DFT results

Zr₅Ni₄P₄ (zirconium nickel phosphide) in I4/m by DFT (r2SCAN) -> atomic volume 15 Å^3/atom
C₁₈H₁₆Br₂N₄ in P2₁/c by r2SCAN+rVV10 -> atomic volume 10 Å^3/atom
Rb₃Y₂AcTe₆ (rubidium yttrium actinium telluride) in C2/m by r2SCAN+rVV10 -> atomic volume 39 Å^3/atom
CaLa4Y in P4/mmm by DFT (r2SCAN) -> atomic volume 38 Å^3/atom
K₂GdCl₅ (potassium gadolinium chloride) in Pnma by r2SCAN+rVV10 -> atomic volume 26 Å^3/atom
Ti-Sn compound Ti₂Sn in Cmcm by DFT (r2SCAN) -> atomic volume 19 Å^3/atom; vs observed: Ti2Sn (P63/mmc): volume 17.81 Å³/atom (diffraction)
NaTl2NbSe4 in I-4 by r2SCAN+rVV10 -> atomic volume 32 Å^3/atom
Sc-Ta-Ru compound ScTaRu in I4/mmm by DFT (r2SCAN) -> atomic volume 19 Å^3/atom
PbSc₂Se₄O₁₂ in P1 by DFT (r2SCAN) -> atomic volume 15 Å^3/atom
La6Zn2N in P21/c by DFT (r2SCAN) -> atomic volume 30 Å^3/atom
Zn₂K₂SbAs in P-6m2 by r2SCAN+rVV10 -> atomic volume 28 Å^3/atom
VTe₄Br in C2/c by r2SCAN+rVV10 -> atomic volume 29 Å^3/atom
Ag₃ZnCl₆ (silver zinc chloride) in Cmc2₁ by DFT (r2SCAN) -> atomic volume 23 Å^3/atom
Cu₂AgSiF₈ in P-1 by r2SCAN+U -> atomic volume 12 Å^3/atom
Cs₃Cu₂Cl₇ (cesium copper chloride) in Ccce by r2SCAN+U+rVV10 -> atomic volume 28 Å^3/atom
La-Sc-Al compound La₃ScAl₈ in P3m1 by DFT (r2SCAN) -> atomic volume 21 Å^3/atom
Ba-Sr-Ca-Zn compound BaSrCa₂Zn in P4/mmm by DFT (r2SCAN) -> atomic volume 45 Å^3/atom
V-Mo-Ni compound VMoNi₆ in Pmm2 by DFT (r2SCAN) -> atomic volume 11 Å^3/atom
La-In-Sn compound LaInSn₆ in P4/mmm by DFT (r2SCAN) -> atomic volume 27 Å^3/atom
W2TeSe3 in P3m1 by r2SCAN+rVV10 -> atomic volume 22 Å^3/atom
Rb₂GeSb₂ in Ibam by r2SCAN+rVV10 -> atomic volume 39 Å^3/atom
Bi₂Po₂S in R-3m by r2SCAN+rVV10 -> atomic volume 33 Å^3/atom
Pt-Mn-Al compound Pt₂MnAl in P4/mmm by DFT (r2SCAN) -> atomic volume 14 Å^3/atom
CeNiIn4 in Cmcm by DFT (r2SCAN) -> atomic volume 23 Å^3/atom